Computed values

We ran PBEsol on TbAu3In2 in P63/mmc (wavelength: 633, thickness: 10) and found that its mean absorption cross section per unit volume of a small sphere in water at wavelengths from 400 to 700 nm is 13.9 μm² per μm³, its mean absorption cross section per unit volume of a small sphere in water at wavelengths from 700 to 1350 nm is 2.8 μm² per μm³ and its average interband ε2 from 800 to 2500 nm is 52.4.
When tungsten sulfoselenide (WSeS) in P-6m2 (temperature: 300) is calculated with r2SCAN+D4, the lattice thermal conductivity along the most conductive direction at room temperature (dispersion-corrected r2SCAN) is 109.7 W/(m K), the κL (avg., isotopically pure, 300 K, r2SCAN-BTE) is 89.30 W/(m K), the Γ_4ph/Γ_total of heat-carrying phonons at room temperature (r2SCAN, BTE) is 5.0 %, the phonon mean free path at 50% cumulative lattice thermal conductivity at room temperature (BTE, r2SCAN) is 294.4 nm, the κph,a (300 K, r2SCAN BTE) is 109.68 W/(m K) and the lattice contribution to the thermal conductivity along b at room temperature (Boltzmann transport, r2SCAN meta-GGA) is 109.68 W/(m K).
When CuNiSe2 in P-3m1 is calculated with r2SCAN, the G-modulus is 21 GPa and the Young's modulus is 59 GPa.
We ran r2SCAN on dicalcium nitride (Ca2N) in R-3m and found that its ρph(300 K) along the best-conducting direction (r2SCAN, SOC-corrected where applicable) is 6.71 micro-ohm cm and its ρph(300 K) × density is 21.4 μΩ cm g/cm³.
When ordered RuSn0.25Ge0.75 in R3 is calculated with r2SCAN (remark: without spin-orbit coupling), the calculated band gap Eg is 0.1 eV.
We ran the bands' velocities (r2SCAN, with PBEsol's spin-orbit correction) on Sc2SbTe in R-3m (spin-orbit: if heavy) and found that its ħω_p (r²SCAN) is 4.05 eV.
When ZnNiMn2O6(0001) in R3 is calculated with r2SCAN+U, the specific surface energy is 0.8 J/m².
We ran r2SCAN on the (01-18) surface of Sc2TeSe in R3m and found that its specific surface energy is 0.7 J/m².
When Tm3O4F in C2/c is calculated with r2SCAN (remark: 4f moments left out), the net magnetization is 0.0 μB/atom.
When Sb4TeSe5 in R3m is calculated with Meep, on r2SCAN+rVV10 with the gap of HSE06, the extinction ratio of the wire grid at 365 nm is 36.5 dB and the wire-grid transmission for the passed polarisation at 365 nm is 71 %.
We ran HSE06+D3 on AuGaTe2 in I-42d and found that its formation enthalpy is -0.2 eV atom⁻¹.
We ran r2SCAN+rVV10 on Rb5CuAs2 in P63/mmc and found that its average volume per atom is 37 Å3/atom.
We ran r2SCAN on ScTi2Ru3(110) in P4/mmm and found that its work function φ is 4.2 eV.
When BaLaAlSiO6 in F-43m is calculated with HSE06, the calculated band gap Eg is 5.7 eV.
We ran r2SCAN on TaGeAs in C2/m and found that its net magnetization is 0.0 μB/atom.
When LaAl3Si3 in R-3 is calculated with HSEsol, the average volume per atom is 22 Å3/atom.
We ran r2SCAN+U on Mg3MnO4 in R-3m (temperature: 300) and found that its four-phonon contribution to the total scattering rate of heat-carrying phonons at room temperature (BTE, r2SCAN+U) is 7.8 % and its mean free path at which the normalized cumulative κph reaches 0.5 at room temperature in r²SCAN+U BTE calculations is 19.8 nm.
When CsGe7P15 in R3m is calculated with r2SCAN+rVV10, the formation enthalpy is -0.1 eV atom⁻¹.
When Ag3Au3Ge10P12 in C2 is calculated with perturbation theory (r2SCAN), the clamped-ion permittivity ε∞ used for AMSET transport calculations is 18.0.
When the (211) surface of Pt7Cu in Fm-3m is calculated with r2SCAN, the specific surface energy is 2.0 J/m².
We ran rev-vdW-DF2 on SnTaSe2 in P63/mmc and found that its calculated band gap Eg is 0.0 eV.
When NaCuAl2Te4 in C2/m is calculated with r2SCAN, the mean refractive index change per unit pressure is 42.19 10⁻³ per GPa, the maximum stress-optic coefficient is 96.96 per TPa, the maximum acousto-optical figure of merit n⁶p²/(ρv³) for longitudinal sound waves is 247.64 10⁻¹⁵ s³/kg and the Brillouin figure (n⁷p²/ρv)_max is 1600.2 10⁻⁹ m² s/kg.
We ran optB86b-vdW on NaBi3S4 in C2/m and found that its crystal density is 6.56 g/cm³, its decomposition energy ΔEd (compound minus competing phases) is 119 meV per atom and its D(EF) is 0.40 per eV per atom.
We ran r2SCAN on VMn5Al2Si10 in C2 and found that its average volume per atom is 12 Å3/atom.
When Sc4Si7 in P-6m2 is calculated with r2SCAN, the formation enthalpy is -0.6 eV atom⁻¹.
We ran r2SCAN on ordered PbSn0.5Ge0.5Te2(101) in Cm and found that its specific surface energy is 0.2 J/m².
When barium metatantalate (BaTa2O6) in P-31m is calculated with r2SCANh (remark: without LO-TO splitting), the highest-frequency Γ mode without LO–TO splitting is 787 1/cm.
When Y2Th2N3 in R-3m is calculated with r2SCAN, the average volume per atom is 19 Å3/atom.
We ran r2SCAN on Mg3Ta3Au4 in P4/mmm and found that its G-modulus is 51 GPa and its Young's modulus is 134 GPa.
When KInGe3Si2 in Cmc21 is calculated with r2SCAN, the crystal density is 4.35 g/cm³, the decomposition energy ΔEd (compound minus competing phases) is 74 meV per atom and the E_coh per atom is 3.52 eV atom⁻¹.
When PbAs2O6(0001) in P-31m is calculated with r2SCAN, the specific surface energy is 0.5 J/m².
We ran r2SCAN on zinc silicate phase II and found that its ε(0) is 9. Experimentally, Zn2SiO4 (R-3) has a static permittivity of 6.6 (polycrystal, millimetre-wave dielectric measurement).